crystal & space group & case & observed & method & remark & result \\
\hline
MgCdZnTe3 & Imm2 & (010) surface, 6.7 Å film & - & LDA & - & ionization energy 5.51 eV \\
Hf3Ru4Ge & Pmmm & Al substituting for Ge, 1 in 4 & - & r2SCAN & - & density of states within about 0.4 eV of the Fermi level 0.169 states/eV per atom \\
tetragonal YSi2 & - & - & - & vdW-DF3-opt1 & - & density of states within about 0.4 eV of the Fermi level 0.457 states/eV per atom \\
Al2B4As3PSb2 & Cm & - & - & r2SCAN & - & volume 17.9 Å³/atom \\
Ir4Rh(10-11) & R-3m, #166 & 9.3 Å thick layer & - & PET-OMat-S (machine-learned potential) & - & surface energy 2.77 J/m2 \\
Ca4Pd2Au & R-3m & (10-11) surface, 12.7 Å film & - & HSE06 & - & theoretical band gap 0.00 eV \\
Ca2MgS3(10-10) & P-3m1, #164 & 10.1 Å thick layer & - & MS0 & doubtful: it includes the strain energy of another functional's geometry & surface energy 1.13 J/m2 \\
CaPd2PAs & I4mm, #107 & As-site Si, 1 in every 9 substituted & - & PBEsol & - & density of states within about 0.4 eV of the Fermi level 0.400 states/eV per atom \\
Y3NiGa3Si2(10-10) & P-62m, #189 & 5.9 Å thick layer & - & LDA & - & work function 3.57 eV \\
TbRh2B2C(100) & I4/mmm, #139 & 7.5 Å thick layer & - & PET-OMat-S (machine-learned potential) & - & surface energy 1.70 J/m2 \\
Ta2MnFe & P4/mmm, #123 & Mn-site Co, 1 in every 8 substituted & - & PBEsol & - & density of states within about 0.4 eV of the Fermi level 0.716 states/eV per atom; spin polarisation near the Fermi level 37.71 %; net spin moment of the cell 7.902 μB; largest spin moment on one atom 1.238 μB \\
Gd2Si2O7 & P21/c & (010) surface, 16.5 Å film & - & HSE06 & - & ionization energy 7.24 eV \\
W2Mo13 & P-1, #2 & neutral Mo vacancy (site 5 of 7), 30 atoms/cell & - & HSE06 & - & density of states within about 0.4 eV of the Fermi level 0.481 states/eV per atom \\
Pd2Si & P31m & Pt substituting for Pd (4-fold site), 1 in 18 & - & LDA & - & density of states within about 0.4 eV of the Fermi level 0.228 states/eV per atom \\
In6P2As3Sb & P3m1 & Sn substituting for P (site 1 of 2), 1 in 6 & - & PBEsol & - & density of states within about 0.4 eV of the Fermi level 0.462 states/eV per atom \\
K2HSBr & P21/m & - & - & PBEsol & - & lowest optical phonon at the zone centre (negative if imaginary) 41.81 cm⁻¹ \\
BaCu2Sb2Se6(010) & P-1, #2 & 20.4 Å thick layer & - & HSE06 & - & theoretical smallest direct gap 1.336 eV \\
Y2PdGa(110) & Fm-3m, #225 & 5.0 Å thick layer & - & PBEsol & - & density of states within about 0.2 eV of the Fermi level 1.009 states/eV per atom \\
WMoGe2(11-20) & P-6m2, #187 & 6.3 Å thick layer & - & r2SCAN+SOC & - & density of states within about 0.2 eV of the Fermi level 0.573 states/eV per atom \\
Ti3Pd5 & P4/mmm, #123 & Ti-site Nb (next to 9 Pd and 5 Ti), 1 in every 12 substituted & - & r2SCAN & - & lattice constant a 3.286 Å; lattice constant c 11.43 Å; mean distance from the doped site to its 14 nearest neighbours 2.932 Å; change in volume per atom 0.482 % \\
TaCuZn2 & P4/mmm, #123 & - & - & MACE-MPA-0 (machine-learned potential) & - & bulk modulus 141 GPa \\
ZrNbAl4 & F-43m & Sc substituting for Zr, 1 in 4 & - & PBEsol+DMFT & - & largest lasting moment of a d shell in the paramagnet 0.091 μB; largest instantaneous moment of a d shell 1.749 μB \\
MgCu2SiSe4 & Pmn21, #31 & - & - & DD-r2SCANH & - & theoretical widest gap near the Fermi level 2.356 eV; theoretical gap between filled and empty levels 2.356 eV \\
Sc2S3(010) & Fddd, #70 & 7.7 Å thick layer & Sc2S3 (Fddd): optical gap = 2.53 eV (at an unstated temperature, by diffuse reflectance, on a powder) & HISS & - & theoretical smallest direct gap 2.630 eV \\
Ca3AuIn3Ge2(10-10) & P-62m, #189 & 19.0 Å thick layer & - & HSE06 & - & theoretical band gap 0.00 eV \\
BaOsF6(11-20) & R-3, #148 & 11.2 Å thick layer & - & AM05 & - & work function 4.81 eV \\
TiS2 & I4/m, #87 & neutral Ti vacancy, 36-site supercell, μ_S at the S-rich limit & - & HSE06 & doubtful: it includes the strain energy of another functional's geometry & defect formation energy 2.05 eV \\
Au5InGe & P4/mmm, #123 & - & - & HSE06 & - & density of states within about 0.4 eV of the Fermi level 0.264 states/eV per atom \\
Pb2SSe & Pmmm, #47 & Se-site Sb (site 2 of 2), 1 in every 6 substituted & - & r2SCAN & - & lattice constant a 4.299 Å; lattice constant b 6.064 Å; lattice constant c 13.02 Å; mean distance from the doped site to its 6 nearest neighbours 3.106 Å; change in volume per atom 0.830 % \\
ThZn4 & I4/mmm, #139 & Zn-site Mg (4-fold site), 1 in every 20 substituted & - & HSE06 & - & substitution energy 0.42 eV \\
La3Ir8In & R3m, #160 & In-site Sn, 1 in every 4 substituted & - & vdW-DF & - & density of states within about 0.4 eV of the Fermi level 0.889 states/eV per atom \\
TiFeAs & P-62m, #189 & - & - & HSE06 & doubtful: it includes the strain energy of another functional's geometry & energy of formation -0.33 eV/atom \\